PBEsol predicts that AuBiNb2O6 (space group Pmm2) has a lattice constant a of 3.666 Å, a lattice constant b of 7.601 Å, a lattice constant c of 4.653 Å, a density of 8.808 g/cm³ and a mean distance to the nearest neighbour of 2.055 Å.
PBEsol gives orthorhombic KNbO3 a lattice constant a of 3.963 Å, a lattice constant b of 5.681 Å, a lattice constant c of 5.698 Å, a density of 4.660 g/cm³ and a shortest distance from K to its first shell of neighbours of 2.738 Å. As measured, it has a = 3.971, b = 5.693, c = 5.713 Å (orthorhombic perovskite, ceramic, 300 K, Amm2 setting, X-ray diffraction, on the paper's own axes) and a density of 4.59 g/cm³ (298 K).